DFT results

In experiments on Mo2S3 (P21/m), the formation enthalpy is -407.1 kJ/mol. When Mo2S3 (P21/m) is calculated with r2SCANh, the formation energy is -0.8 eV/atom. When Ag2 I3 O11 V1 (Pbca, No. 61) (on the r2SCAN+rVV10 structure) is calculated with LAK, the calculated least direct gap is 1.03 eV. Experimentally, LiAl(PO4)(OH) (P-1) has a = 5.18, b = 7.15, c = 5.04 Å (triclinic montebrasite, structure determination from earlier work, on the paper's own axes). When montebrasite (LiAl(PO4)(OH)) is calculated with r2SCAN+D4, the lattice constant a is 5.014 Å, the lattice constant b is 5.177 Å, the lattice constant c is 7.012 Å, the cell angle α is 106.55 degrees, the cell angle β is 109.34 degrees and the cell angle γ is 97.92 degrees. Experiment gives Nb3Pb (Pm-3n) a volume of 18.96 Å³/atom (diffraction). We ran optB86b-vdW on A15 Nb3Pb and found that its volume is 19 Å³/atom. When B4 Fe3 Gd1 O12 (R32, No. 155) is calculated with LDA, the spin moment of Gd is 6.78 μB and the spin moment of Fe is 3.63 μB. Experimentally, HoB2 (P6/mmm) has a volume of 11.85 Å³/atom (diffraction). When AlB2-type HoB2 is calculated with optB86b-vdW, the volume is 12 Å³/atom. When Fe4 O5 (Cmcm, No. 63) is calculated with B3LYP (remark: perhaps far from converged in the k-mesh), the isotropic shear modulus is 72.0 GPa, the isotropic Young's modulus is 190 GPa, the isotropic Poisson's ratio is 0.320, the elastic constant C11 is 340 GPa, the elastic constant C12 is 109 GPa and the elastic constant C13 is 112 GPa. Measurements on Mg2Ge (Fm-3m) find a = 6.38 Å (300 K). When antifluorite Mg2Ge is calculated with LAK, the lattice constant a is 6.384 Å. We ran AM05 on gamma-Ni31Si12 and found that its bulk modulus is 226 GPa. Experimentally, Tc (P63/mmc) has a shear modulus of 123 GPa (hcp, polycrystal, 298 K), a Young's modulus of 322 GPa (hcp) and a Poisson's ratio of 0.31 (hcp). We ran RPBE on hexagonal close-packed Tc and found that its isotropic shear modulus is 128 GPa, its isotropic Young's modulus is 334 GPa, its isotropic Poisson's ratio is 0.305, its elastic constant C11 is 464 GPa, its elastic constant C12 is 219 GPa and its elastic constant C13 is 170 GPa. When rhombohedral CsGeBr3 (R3m) is calculated with PBE0, the volume is 38 Å³/atom. In the lab, SrTe (Fm-3m) shows a smallest direct gap of 3.6 eV (optical spectroscopy). When rock-salt SrTe (Fm-3m) is calculated with LDA, the calculated least direct gap is 2.22 eV. In experiments on KZnF3 (Pm-3m), the refractive index is 1.53 (at 589 nm). When perovskite KZnF3 (Pm-3m) is calculated with PBE+D3 (remark: of the electrons alone, at long wavelengths), the refractive index is 1.54 and the birefringence is 0.000. Measurements on CrN (Fm-3m) find a C11 of 540 GPa (film, X-ray diffraction strain analysis of a polycrystalline coating). We ran revPBE+D3 on cubic CrN (remark: in the listed cell's axes, as a mean over any domains of the calculated Pmmn structure) and found that its elastic constant C11 is 599 GPa, its elastic constant C12 is 96.3 GPa, its elastic constant C13 is 96.3 GPa, its elastic constant C33 is 599 GPa, its elastic constant C44 is 124 GPa and its elastic constant C66 is 124 GPa. In experiments on IrSn2 (Fm-3m), the volume is 21.22 Å³/atom (diffraction). When IrSn2 (Fm-3m) is calculated with r²SCAN, the volume is 22 Å³/atom. Experimentally, La2Zr2O7 (Fd-3m) has a = 10.793 Å (298 K). When La2Zr2O7 (Fd-3m) is calculated with r2SCAN+D4, the lattice constant a is 10.792 Å.